TaSbO5 (Amm2)
functional: GW (G₀W₀@PBE)
calculated bandgap energy: 2.9 eV

PbSc2TiO6 (R32)
functional: r2SCAN
calculated bandgap energy: 1.7 eV

Ge2SeTe (P2_1/m), +2.4% shear strain between [010] and [100]
functional: HSE06@PBE
calculated bandgap energy: 0.5 eV

aluminum gallium oxide AlGa3O6 (R3), +3% biaxial strain in the (0001) plane, other dimensions held
functional: HSE06@PBE
calculated bandgap energy: 3.9 eV
experiment: Al0.5Ga1.5O3 (alloy, monoclinic beta, C2/m): band gap = 5.15 eV (film, XPS energy loss onset)

F2INaO2 (Cmcm)
functional: LAK
calculated bandgap energy: 4.8 eV

Rb4Si2GeCS2 (Cm), +1.6% uniaxial strain along [100]
functional: PBEsol+D3(BJ)
calculated bandgap energy: 1.2 eV

cadmium zinc telluride CdZnTe2 (P3m1), at 1.5 GPa
functional: r2SCAN
calculated bandgap energy: 1.4 eV

Mn2OS (R-3m), spins ferromagnetic
functional: LDA
calculated bandgap energy: 0.0 eV